Task: estimate the HSE06 result for hexagonal NbAuB [P-62m, No. 189] (on the lattice of NbNiB).
Answer: calculated E_gap 0.0 eV

Task: estimate the PET-OMat-S (machine-learned potential) result for monoclinic BaLaI₅ [C2/c, No. 15].
Answer: average volume per atom 42 Å3/atom

Task: estimate the PBEsol result for triclinic BeAg₂GeTe₃Se [P1, No. 1] (+3% biaxial strain in the (001) plane).
Answer: E_strained − E_unstrained 7.719 meV/atom and mean in-plane stress (negative in compression) 1.513 GPa

Q: What does PBEsol+DMFT give for monoclinic Cr₂Ta₂C₃ [C2/m, No. 12]?
A: The calculated E_gap is 0.0 eV.

Q: What does HSE06 give for HfPdNiAl [F-43m]?
A: The calculated E_gap is 0.0 eV.

Q: What does OFR2 give for orthorhombic Ti₂N₂O [Cmc2₁, No. 36]?
A: The electron effective mass m* is 0.94 mₑ.

Q: What does r2SCAN give for monoclinic Sr₂Ag₄AlPbGe₂ [C2, No. 5]?
A: The average distance from Pb to its 8 nearest neighbors is 3.017 Å and the average distance from Al to its 8 nearest neighbors is 2.868 Å.

Q: What does PBEsol give for monoclinic KLa₂RuO₆ [C2/m, No. 12] (remark: not the ground state)?
A: The wavenumber of the lowest-lying optical phonon at the Brillouin zone centre (negative if imaginary) is 46.47 cm⁻¹.

Q: What does PBEsol give for trigonal TlPbGaBr₆ [P3, No. 143]?
A: The electron effective mass m* is 1.10 mₑ.

Q: What does HSE12s give for V2MoN3 [R32]?
A: The C33 is 1013 GPa, the C44 is 273.4 GPa, the Hill-averaged Poisson ratio is 0.207, the longitudinal wave velocity of the polycrystalline aggregate is 10.27 km/s, the aggregate shear-wave velocity VS is 6.244 km/s and the ΘD (elastic) is 997.7 K.

Q: What does HSE06 give for tetragonal ordered Cs₀.₅Rb₀.₅MgBi [P4mm, No. 99]?
A: The formation energy per atom is -0.6 eV/atom.

Task: estimate the r2SCAN result for clinosafflorite (CoAs₂) (+0.5% uniaxial strain along [010]).
Answer: unit cell dimension a 5.883 Å, b 5.875 Å, length of lattice vector c 5.933 Å, mass per unit volume 7.510 g/cm3, mean NN distance 2.330 Å and minimum first-shell distance around Co 2.302 Å
As measured, CoAs2 (P21/c) has a = 5.911, b = 5.868, c = 5.959 Å (powder, on the paper's own axes). As measured, unstrained CoAs2 (P21/c) has a density of 7.2 g/cm³.